Compound  Symmetry  Case  Theory  Remark  Result  lab value
tetragonal RhRbCsCl4Br2  I-4m2, No. 119  -  DFT-PBEsol  -  lowest q = 0 optical phonon frequency ν_opt (minus sign if imaginary) 40.54 cm⁻¹  -
D1a Ni4W  -  +1.2% uniaxial deformation along [110]  PET-OMat-S (machine-learned potential)  -  cell volume per atom 11.7 Å3/atom  unstrained Ni4W (I4/m): volume = 11.67 Å³/atom (diffraction)
rhombohedral Ti2BiNaO6  R3, No. 146  (0001) biaxial strain, ε = -2.4%  DFT (LDA)  -  conduction-band effective mass 1.36 mₑ  -
WS2  P-6m2  -0.75% biaxial strain in the (0001) plane  GFN1-xTB (tight binding)  doubtful: it relaxed to a cell whose proportions differ from the given one's by over 8%  conduction-band effective mass 0.83 mₑ  -
tetragonal VRb2FrTe4  I-42m, No. 121  -  SOGGA11  -  conduction-band effective mass 1.47 mₑ  -
trigonal LuBaP2O8  P-3m1, No. 164  -  MACE-MPA-0 (machine-learned potential)  -  polycrystalline shear modulus in the Voigt-Reuss-Hill approximation 26.65 GPa; E_Hill 70.26 GPa; elastic stiffness c11 111.0 GPa; elastic stiffness c12 53.92 GPa; elastic stiffness c13 38.61 GPa; elastic stiffness c33 98.54 GPa  -
tetragonal TiInAgCu2Se4  P-42m, No. 111  -  hybrid DFT (HSE06)  -  formation energy from the elements -0.62 eV/atom  -
Fe2B  I4/mcm  -2.4% biaxial strain in the (001) plane  TM  -  mean density of states in a window of roughly ±0.2 eV centred on EF 0.676 states/eV per atom; spin polarization near the Fermi level -20.65 %; largest on-site spin moment 1.831 Bohr magnetons  unstrained Fe2B (tetragonal CuAl2-type, I4/mcm): ordered moment = 1.9 μB (for Fe)
rhombohedral GaCu2Ca  R-3m, No. 166  cell parameters taken from CaCu2Al  DFT-PBEsol  -  B0 58 GPa  -
NaLiTa2S4  P-3m1  -  hybrid DFT (HSE06)  -  elastic stiffness c13 39.40 GPa; elastic stiffness c33 149.0 GPa; elastic stiffness c44 47.71 GPa; Poisson's ratio (Hill) 0.224; longitudinal acoustic velocity (polycrystalline average) 5.147 km/s; shear sound speed (polycrystalline) 3.072 km/s  -
orthorhombic CoFe3Hf4  Pmmm, No. 47  -  DFT-PBEsol  -  volumetric mass density 13.15 g cm⁻³; average nearest-neighbour interatomic distance 2.677 Å; lattice parameter a 3.093 Å; b 4.385 Å; unit-cell edge length c 8.759 Å; average distance from the Co site to its 14 nearest neighbors 2.862 Å  -
ZrNb2Mn  P4/mmm  -  AM05  doubtful: it includes the strain energy of another functional's geometry  formation energy from the elements 0.04 eV/atom  -